With PBE, we obtain for Nb3CN2 (P-3m1) (-1.2% isotropic strain within the (0001) plane) a density of states within about 0.2 eV of the Fermi level of 0.438 states/eV per atom.
With PBE, we obtain for NiCu2Ru (P4/mmm) a density of 9.622 g/cm³, a mean distance to the nearest neighbour of 2.538 Å, a lattice constant a of 3.589 Å, a lattice constant c of 3.843 Å and a mean distance from the Ru site to its 12 nearest neighbours of 2.599 Å.
Calculations on HfSn3O8 (Pmmm) (+1.5% biaxial strain in the (010) plane) with PBEsol yield an energy relative to the unstrained cell of 8.142 meV/atom and a mean in-plane stress, positive in tension of 7.216 GPa.
Calculations on Pd2Au7Sn3 (P3m1) with PET-OMat-S (machine-learned potential) yield a lowest optical phonon at the zone centre (negative if imaginary) of 15.75 cm⁻¹.
Calculations on BaCd2P2 (P-3m1) (biaxially strained by +1% in the (11-20) plane, cell otherwise fixed) with PBE yield a lowest optical phonon at the zone centre (negative if imaginary) of 65.16 cm⁻¹.
With PBEsol, we obtain for Cs2AgInCl6 double perovskite (Fm-3m) (+1% uniaxial strain along [111]) an energy relative to the unstrained cell of 0.230 meV/atom and a uniaxial stress, positive in tension of 0.301 GPa.
With PBE, we obtain for Si2CGe (P-4m2) (+2% biaxial strain in the (001) plane) a lattice constant a of 3.520 Å, a lattice constant c of 5.050 Å, a density of 3.738 g/cm³, a mean distance to the nearest neighbour of 2.100 Å, a shortest distance from C to its first shell of neighbours of 2.024 Å and a longest distance from C to its first shell of neighbours of 2.024 Å.
Calculations on SnMgO2 (P4mm) (under 4 GPa pressure) with LDA yield an electron effective mass of 0.43 electron masses.
Calculations on Ti2NbN3 (Fmmm) with PBEsol yield a density of states within about 0.4 eV of the Fermi level of 0.418 states/eV per atom.
In the lab, InP0.6As0.4 (alloy, F-43m) shows a band gap of 0.93 eV (film, 4 K, photoluminescence). Calculations on ordered InP0.6As0.4 (I-4m2) with HSE06 yield a calculated smallest direct gap of 1.010 eV.
Calculations on BaSbPO2 (P4/mmm) with MACE-MPA-0 (machine-learned potential) yield a lowest optical phonon at the zone centre (negative if imaginary) of -76.01 cm⁻¹.
Calculations on a sheet of SnHfS2Se2 with HSE06 (remark: doubtful: the gap is so narrow that the bands may be crossed or inverted) yield a calculated band gap of 0.14 eV.
With SevenNet-l3i5 (machine-learned potential), we obtain for BaPbAl4Te8 (P422) (+3% biaxial strain in the (001) plane, other dimensions held) an energy relative to the unstrained cell of 9.828 meV/atom and a mean in-plane stress, positive in tension of 1.385 GPa.
Calculations on Bi3SbTe6 (Pm) (uniaxially strained by -1.2% along [100]) with optB88-vdW yield a calculated band gap of 0.42 eV.
Calculations on PtAu (R-3m) with PBEsol yield a density of states within about 0.2 eV of the Fermi level of 0.606 states/eV per atom and a mean Fermi velocity of 6.271 10⁵ m/s.
Calculations on NbMoC2 (Pmm2) (+0.5% isotropic strain within the (001) plane) with LDA yield a volume of 10.7 Å³ per atom.
Calculations on SnSi2O6 (C2) (uniaxially strained by +1% along [100]) with MACE-MPA-0+D3(BJ) (machine-learned potential) yield an energy relative to the unstrained cell of 0.207 meV/atom and a uniaxial stress, positive in tension of 0.480 GPa.
With PBE, we obtain for Mn2Co21B6 (Fm-3m) a magnetic moment of 0.95 μB per atom.
Calculations on Mn2Fe2Ta2O9 (P-3c1) with PBE+U yield a formation energy of -2.53 eV per atom.
With PBE, we obtain for FePt3Co2 (Pmmm) a density of 15.37 g/cm³, a mean distance to the nearest neighbour of 2.666 Å, a lattice constant a of 2.700 Å, a lattice constant b of 3.737 Å, a lattice constant c of 16.25 Å and a mean distance from the Co site to its 12 nearest neighbours of 2.677 Å.
With vdW-DF-cx, we obtain for ZrTi2VC4 (Pmmm) a formation energy of -0.84 eV per atom.
Calculations on R8 silicon (R-3) (+1% axial strain along [0001] at fixed cross-section) with r²SCAN yield a lowest optical phonon at the zone centre (negative if imaginary) of 152.8 cm⁻¹.
Calculations on TiSiO4 (P-421m) with rigid-ion Morse (force field) yield a shear modulus (Hill average) of 137.6 GPa, a Young's modulus (Hill average) of 350.6 GPa, an elastic constant C11 of 397.5 GPa, an elastic constant C12 of 145.0 GPa, an elastic constant C13 of 186.2 GPa and an elastic constant C33 of 533.3 GPa.
With PBEsol, we obtain for Ru2CoNi (P-6m2) (remark: doubtful) a density of states within about 0.2 eV of the Fermi level of 1.103 states/eV per atom and a spin polarisation near the Fermi level of 7.31 %.
Calculations on ZrMo3Fe3Sn6 (Cmm2) with PBE yield a magnetic moment of 0.59 μB per atom.
Calculations on ZrNiSi2 (Pmc21) (+1.5% biaxial strain in the (100) plane) with MACE-MPA-0 (machine-learned potential) yield an energy relative to the unstrained cell of 5.631 meV/atom and a mean in-plane stress, positive in tension of 3.994 GPa.
Calculations on RbNbN2 (R-3m) with PBE yield a volume of 14.8 Å³ per atom.
Experimentally, TiCo (Pm-3m) has a band gap of 0 eV (a metal, no gap). Calculations on TiCo (P4/nmm) with PBEsol yield a calculated band gap of 0.00 eV.
Calculations on Ge4HfSnO8 (P2/m) with PBE yield a volume of 15.3 Å³ per atom.
Calculations on NbMo2N3 (P-6m2) with PBEsol yield a volume of 10.0 Å³ per atom.
With PBE, we obtain for Pb3HgMgTe5 (R3m) (uniaxially strained by +0.8% along [0001]) a volume of 32.5 Å³ per atom.
With HSE06@PBE, we obtain for Mg3Cd4SeTe6 (Cm) (+2% isotropic strain within the (001) plane) a calculated smallest direct gap of 1.925 eV.